Computed values

SevenNet-0 (machine-learned potential) predicts that trigonal CaSn2Te3 in P-3m1 has an atomic volume of 32.8 Å3/atom.

GGA-PBEsol predicts that Cd3ZnS2Te2 in Pm has an atomic volume of 27.8 Å3/atom.

r2SCAN meta-GGA gives tetragonal AuHf8Ru3 in P4/mmm an atomic volume of 18.9 Å3/atom.

r2SCAN meta-GGA gives rhombohedral ordered CuS0.5Te0.5 in R3m (at 1.5 GPa) an atomic volume of 20.2 Å3/atom.

GGA-PBEsol predicts that rock-salt SeY (+1.6% uniaxial strain along [001]) has an atomic volume of 23.3 Å3/atom. Experimentally, unstrained SeY (Fm-3m) has a volume of 23.76 Å³/atom (diffraction).

PET-OMAD-S (machine-learned potential) predicts that ZrTa3Zn2 in Fmm2 has an atomic volume of 16.8 Å3/atom.

TPSS predicts that L12 Rh3V (+0.8% biaxial strain in the (111) plane) has an atomic volume of 13.6 Å3/atom. In experiments on unstrained Rh3V (Pm-3m), the volume is 13.66 Å³/atom (diffraction).

r2SCAN meta-GGA gives orthorhombic CoMnNi3Pt4 in Imm2 (+1% biaxial strain in the (001) plane) an atomic volume of 13.5 Å3/atom.

HSE03 predicts that trigonal C4Ru3Ti3 in P3m1 has an atomic volume of 12.2 Å3/atom.

PET-OMAD-S (machine-learned potential) predicts that cubic Ag15Cl3P4S16 in I-43d (-1.5% biaxial strain in the (110) plane) (remark: doubtful: the cells may differ in a second way, such as a distortion that only some of them made, so their differences needn't come from the stated change) has an atomic volume of 20.6 Å3/atom. As measured, unstrained Ag15Cl3P4S16 (I-43d) has a volume of 21.49 Å³/atom (diffraction).

MACE-MPA-0 (machine-learned potential) predicts that cubic AlOSc3 in Pm-3m (+3% biaxial strain in the (111) plane) has an atomic volume of 17.8 Å3/atom.

GGA-PBEsol predicts that monoclinic ordered Sr0.5Ca0.5PbTe2 in P2/m has an atomic volume of 33.8 Å3/atom.

r2SCAN meta-GGA predicts that trigonal ordered Sc2Ni3Si0.5Ge0.5 in P-3m1 has an atomic volume of 13.9 Å3/atom.

GGA-PBEsol predicts that monoclinic Li3O4Ta in Pm has an atomic volume of 11.9 Å3/atom. Experimentally, Li3O4Ta (C2/c) has a volume of 9.39 Å³/atom (diffraction).

GGA-PBEsol gives Ni3In2Se2 in R-3m an atomic volume of 16.6 Å3/atom.

r2SCAN meta-GGA gives rhombohedral FeKO3 in R-3 an atomic volume of 13.1 Å3/atom.

r2SCAN meta-GGA gives Pb4SnSe3Te2 in R3m (+1.5% biaxial strain in the (11-20) plane) an atomic volume of 31.8 Å3/atom.

MACE-MPA-0 (machine-learned potential) gives tetragonal FeHf3Rh2 in P4/mmm (+1.2% biaxial strain in the (001) plane) an atomic volume of 16.9 Å3/atom.

HSE06+D3(BJ) predicts that tetragonal O in P4_2/mnm has an atomic volume of 21.1 Å3/atom.

GGA-PBEsol predicts that tetragonal C2CaFe2 in I4/mmm (at 2 GPa) has an atomic volume of 11.4 Å3/atom.

r2SCAN+D3(BJ) predicts that monoclinic Hf3S3Se2Te in Cm has an atomic volume of 24.6 Å3/atom.

rVV10 gives C2H12In2N2 in P21/c an atomic volume of 10.7 Å3/atom.

r2SCAN+D3(BJ) gives Ti2Mo2SSe7 in P3m1 an atomic volume of 20.9 Å3/atom.

HSE06+D3 predicts that C6H10INO2 in P-1 has an atomic volume of 10.2 Å3/atom. In experiments on it, the volume is 10.57 Å³/atom (293 K, diffraction).